Computed values

With DD-r²SCANH, we obtain for Mg₃CrN₄ in Pmn2₁ a calculated energy gap of 3.36 eV. With GW (G0W0 from HSE06), we obtain for LuBiTe₃ in R3m (start: HSE06) a calculated energy gap of 1.27 eV. With r²SCAN+rVV10, we obtain for Sr₃(SH)₄S in P3̄m1 a calculated energy gap of 3.45 eV. Calculations on ordered Ba₀.₂Sr₀.₈O in R3̄m with r²SCAN+rVV10 yield a calculated energy gap of 3.18 eV. Calculations on MgCN₂ in R3̄m with GW (G0W0 from r²SCAN) yield a calculated energy gap of 6.80 eV. Calculations on ZnBeTe₂ in P4̄m2 with HSE06 yield a calculated energy gap of 2.46 eV. When LaAl2 (Fd-3m) is measured, the band gap is 0 eV (a metal, no gap). Calculations on cubic Laves phase LaAl₂ with r²SCAN+rVV10 yield a calculated energy gap of 0.00 eV. With r²SCAN+rVV10, we obtain for Ba₄Pt₂Br in R3̄m a calculated energy gap of 0.00 eV. With HSE06, we obtain for ZnInAsTe in R3m a calculated energy gap of 0.91 eV. Calculations on K₂Ca(CO₃)₂ in R3̄m with rev-vdW-DF2 yield a calculated energy gap of 4.45 eV. Calculations on K₄MnBr₆ in R3̄c with r2SCAN yield a calculated energy gap of 3.52 eV. Calculations on Sr₄SnN₄ in C2/c with DD-r²SCANH with spin-orbit coupling yield a calculated energy gap of 2.44 eV. With HSE06+D3, we obtain for CsNaTe in P4/nmm a calculated energy gap of 3.10 eV. Calculations on Y₂GeO₅ in C2/c with HSE06 yield a calculated energy gap of 5.89 eV. When CaMoO4 (I41/a) is measured, the band gap is 4.5 eV (tetragonal scheelite, single crystal, optical absorption). With r²SCANh, we obtain for scheelite-type CaMoO4 in I41/a a calculated energy gap of 4.73 eV. Calculations on SbO(AsO₄) in P2₁2₁2₁ with HSEsol yield a calculated energy gap of 4.15 eV. As measured, MgTi2O5 (Cmcm) has a band gap of 3.6 eV (298 K). Calculations on pseudobrookite-type MgTi₂O₅ with HSE06+D3 yield a calculated energy gap of 4.58 eV. Calculations on SrCd₂O₃ in Immm with HSE06 yield a calculated energy gap of 1.35 eV. Calculations on ordered MgSe₀.₅S₀.₅ in R3̄m with r²SCANh yield a calculated energy gap of 3.21 eV. As measured, BaSF (C2/m) has a band gap of 2.7 eV (optical reflectance). Calculations on BaSF in C2/m with HSE06 yield a calculated energy gap of 3.64 eV. Calculations on BaLaAlO₄ in P2₁2₁2₁ with HSE06 yield a calculated energy gap of 6.11 eV. Calculations on Sn2GeSi in I-42d with G0W0 with spin-orbit coupling yield a calculated energy gap of 0.39 eV. Calculations on rhombohedral BiFeO₃ in R3c with HSE06 yield a calculated energy gap of 3.45 eV. With HSE06, we obtain for Sm2(CN2)3 in C2/m (remark: 4f levels left out) a calculated energy gap of 3.57 eV. With HSE06, we obtain for KBrO₃ in R3m a calculated energy gap of 5.19 eV. Calculations on Na₂Ti₁₂O₂₅ in P1 with GW (G0W0 from r²SCAN) yield a calculated energy gap of 4.86 eV. With r²SCANh, we obtain for CuHg2BS4 in I-42m a calculated energy gap of 1.17 eV. Calculations on MgGa₂SiN₄ in I4̄2m with r²SCAN+rVV10 yield a calculated energy gap of 3.33 eV. With HSE06, we obtain for ordered Mg₀.₂Zn₀.₈Se in I4̄ a calculated energy gap of 2.58 eV. With r2SCAN, we obtain for LaCoN₃ in P2₁/c a calculated energy gap of 0.28 eV. Calculations on Sc₃Al₅O₁₂ in Ia3̄d with HSE06 yield a calculated energy gap of 5.84 eV. When AgGaS2 (I-42d) is measured, the band gap is 2.62 eV (298 K). With an optimally tuned hybrid with spin-orbit coupling, we obtain for tetragonal AgGaS₂ a calculated energy gap of 2.65 eV.